DFT results

At the HSE06 with spin-orbit coupling level, CuCdGaS<sub>3</sub> (Cm) shows a computed band gap of 1.46 eV.

At the HSE06 level, delafossite AgInO2 (R-3m) shows a computed band gap of 1.64 eV. Experiment gives it a band gap of 2.05 eV (3-layer polytype, powder, diffuse reflectance).